DFT results

We ran GGA-PBEsol on hexagonal AsBaNa in P-6m2, no. 187 and found that its formation energy is -0.72 eV per atom.

When cubic ordered Zn0.75Cd0.25O in Pm-3m, no. 221 is calculated with GGA-PBEsol, the formation energy is -1.19 eV per atom.

When orthorhombic ordered Hf0.5Ti2.5In in Cmmm, no. 65 is calculated with PET-OMAD-S (machine-learned potential), the formation energy is -0.15 eV per atom.

When cubic RhRuZr2 in Fm-3m, no. 225 is calculated with PET-OMAD-S (machine-learned potential), the formation energy is -0.69 eV per atom.

When orthorhombic GaIn2Sb3 in Imm2, no. 44 is calculated with vdW-DF3-opt2, the formation energy is -0.09 eV per atom.

We ran GGA-PBEsol on BeZn2CdTe4 in Pm and found that its formation energy is -0.36 eV per atom.

When triclinic Pt3S4Se2SnTe2 in P1, no. 1 is calculated with r²SCAN+D3(BJ), the formation energy is -0.45 eV per atom.

When cubic As2Mg6NP in Fm-3m, no. 225 is calculated with HSE06, the formation energy is -0.61 eV per atom.

We ran BEEF-vdW on YNbO4 in F-43m and found that its formation energy is -3.07 eV per atom.

When tetragonal ordered W0.5Mo0.5Ge0.25Si1.75 in P4mm, no. 99 is calculated with optB86b-vdW, the formation energy is -0.34 eV per atom.

We ran r²SCAN on orthorhombic AuCaRbS2 in Cmme, no. 67 and found that its formation energy is -1.42 eV per atom.

When orthorhombic AlAs2Ga2Sb in C222, no. 21 is calculated with optB88-vdW (remark: doubtful: it includes the strain energy of another functional's geometry), the formation energy is 0.02 eV per atom.

When orthorhombic Ca2Se4Si in Ama2, no. 40 is calculated with GGA-PBEsol, the formation energy is -1.33 eV per atom.

When trigonal Al2GaN3 in P31m, no. 157 is calculated with PET-MAD-S 1.6 (machine-learned potential), the formation energy is -1.32 eV per atom.

We ran vdW-DF-C09 on monoclinic calcium orthovanadate (Ca3V2O8) in C2/m, no. 12 and found that its formation energy is -3.14 eV per atom. When Ca3V2O8 (R3c) is measured, the formation enthalpy is -3780 kJ/mol, or -3.01 eV/atom (298 K, thermochemical tables).

We ran MACE-MPA-0 (machine-learned potential) on monoclinic AcLaS3SeTl2 in Pm, no. 6 and found that its formation energy is -1.51 eV per atom.

We ran r²SCAN on Hf2Nb5VS12 in P1 and found that its formation energy is -1.29 eV per atom.

We ran LDA on monoclinic CaCd3Cl4F4 in Pm, no. 6 (remark: doubtful: it includes the strain energy of another functional's geometry) and found that its formation energy is -2.18 eV per atom.

When Cd3Ga3Bi3SeS2 in Cm is calculated with r²SCAN+D4+SOC (remark: doubtful: it includes the strain energy of another functional's geometry), the formation energy is -0.37 eV per atom.

When trigonal Be5CdS4Te2 in P3m1, no. 156 is calculated with r²SCAN, the formation energy is -0.78 eV per atom.

When Ga4Se3S5 in P1 is calculated with r²SCAN, the formation energy is -0.56 eV per atom.

When Y4Ti4Si3Ge in I4mm is calculated with MACE-MPA-0 (machine-learned potential), the formation energy is -0.69 eV per atom.

When CaMg5P4 in P-3m1 is calculated with PET-OMAD-S (machine-learned potential), the formation energy is -0.81 eV per atom.

We ran HSE06 on rhombohedral S6V2W in R-3, no. 148 (remark: doubtful: it includes the strain energy of another functional's geometry) and found that its formation energy is -0.76 eV per atom.